Calculations on CdSmCsTe3 (Cmcm, #63) with HSE06+D3 yield an average volume per atom of 35.6 A^3/atom. As measured, it has a volume of 37.87 Å³/atom (293 K, diffraction).

Calculations on Ir3Si2 (P-3m1) with GGA-PBEsol yield a density of 15.00 g/cm3, an energy relative to competing phases of -49 meV per atom and an electronic density of states at the Fermi level N(EF) of 0.20 per eV per atom. Experiment gives Ir3Si2 (hexagonal, P63/mmc) a density of 15.22 g/cm³.

With r²SCAN, we obtain for Ag2Se (Pnma) an incompressibility of 63 GPa.

Calculations on Ho4Se3 (R-3m, #166) with r2SCAN+rVV10 yield a density of 8.63 g/cm3, an energy relative to competing phases of 28 meV per atom and an electronic density of states at the Fermi level N(EF) of 0.38 per eV per atom.

With r2SCAN+rVV10, we obtain for the (102) surface plane of α-AgSbS2 (C2/c, #15) a surface energy γ of 0.43 J/m^2.

Calculations on Pd3Te2 (Cmcm) with GGA-PBEsol yield an average volume per atom of 19.2 A^3/atom.

Calculations on the (10-11) surface of SmPtP (P-6m2) (slab: large) with the study of adsorption in BEEF-vdW (on RPBE's structures) yield a standard deviation of the carbon adsorption energy over the BEEF-vdW ensemble of 0.15 eV, a standard deviation of the oxygen adsorption energy over the BEEF-vdW ensemble of 0.25 eV and a BEEF-vdW ensemble uncertainty in the adsorption energy difference between C and O of 0.35 eV.

With r²SCAN, we obtain for Y13Co2 (P-1) a density of 4.61 g/cm3, an energy relative to competing phases of 57 meV per atom, an E_coh of 4.17 eV/atom and an electronic density of states at the Fermi level N(EF) of 1.02 per eV per atom.

With r²SCAN, we obtain for Rh3Pr3Li (Cmcm, #63) (remark: 4f moments left out) a total magnetic moment per atom of 0.00 μB per atom.

Calculations on ZrHf3N (Cm, #8) with r²SCAN yield a density of 11.31 g/cm3, an energy relative to competing phases of 39 meV per atom, an E_coh of 6.72 eV/atom and an electronic density of states at the Fermi level N(EF) of 0.30 per eV per atom.

With DD-r2SCANH with spin-orbit coupling, we obtain for In3TlS5 (C2/m, #12) a computed band-gap energy of 2.86 eV.

With r2SCAN+rVV10, we obtain for TiMnSe4 (P2/m, #10) (remark: the magnetic order is undecided) a maximum local magnetic moment of 3.24 μ_B, a net magnetization of 0.27 T, a Fermi-level spin polarization magnitude of 76 % and a magnetic energy difference ΔE = E_other − EFM (lowest-energy other order) of 1 meV per magnetic atom.

With r²SCAN, we obtain for VAl24B7N32 (P1, #1) an average volume per atom of 9.7 A^3/atom.

With r²SCAN, we obtain for Pt4CaSi2 (Pnma, #62) a formation enthalpy of -0.89 eV/atom.

With HSEsol, we obtain for Cd9Mg15Te8Se16 (P1, #1) (spin polarisation off) a computed band-gap energy of 2.65 eV.

With GGA-PBEsol, we obtain for the (101) surface of ZrPdSi (Pnma) a workfunction of 3.70 eV.